DFT results

We ran PBEsol, at 300 K with vibrations, on the crystal relaxed again in that on scheelite-type BaMoO4 (space group #88) and found that its cell volume per atom is 16.6 Å3/atom. Experimentally, it has a volume of 16.67 Å³/atom (298 K, diffraction).

We ran vdW-DF-cx on NbSe3 (space group P21/m) and found that its cell volume per atom is 21.2 Å3/atom. Experiment gives NbSe3 (P21/m) a volume of 21.39 Å³/atom (diffraction).

We ran GGA-PBE on cotunnite-type PbBr2 (space group Pnma) and found that its cell volume per atom is 42.4 Å3/atom. As measured, it has a volume of 30.32 Å³/atom (diffraction).

When hcp Ho is calculated with rVV10, the cell volume per atom is 31.3 Å3/atom. Measurements on Ho (P63/mmc) find a volume of 31.12 Å³/atom (diffraction).

We ran MS2 on ZrS3 (space group #11) and found that its cell volume per atom is 21.9 Å3/atom.

When CrB-type HfPt is calculated with optB86b-vdW, the cell volume per atom is 18.6 Å3/atom. When HfPt (Pm-3m) is measured, the volume is 16.85 Å³/atom (diffraction).

When orthorhombic PdS2 is calculated with LAK, the cell volume per atom is 21.3 Å3/atom. Experimentally, it has a volume of 18.99 Å³/atom (diffraction).

We ran GGA-PBE on ErPdBi (space group #216) and found that its cell volume per atom is 25.0 Å3/atom.

We ran GGA-PBE on rocksalt EuS and found that its cell volume per atom is 25.0 Å3/atom. As measured, it has a volume of 26.58 Å³/atom (diffraction).

We ran vdW-DF3-opt2 on SrB4O7 (space group Pmn21) and found that its cell volume per atom is 8.4 Å3/atom. Experiment gives it a volume of 8.42 Å³/atom (diffraction).

When KH (space group #225) is calculated with GGA-PBEsol, the cell volume per atom is 22.0 Å3/atom. In experiments on it, the volume is 23.15 Å³/atom (diffraction).

We ran rev-vdW-DF2 on Tl4Ta2S11 (space group #2) and found that its cell volume per atom is 25.8 Å3/atom. As measured, it has a volume of 25.74 Å³/atom (diffraction).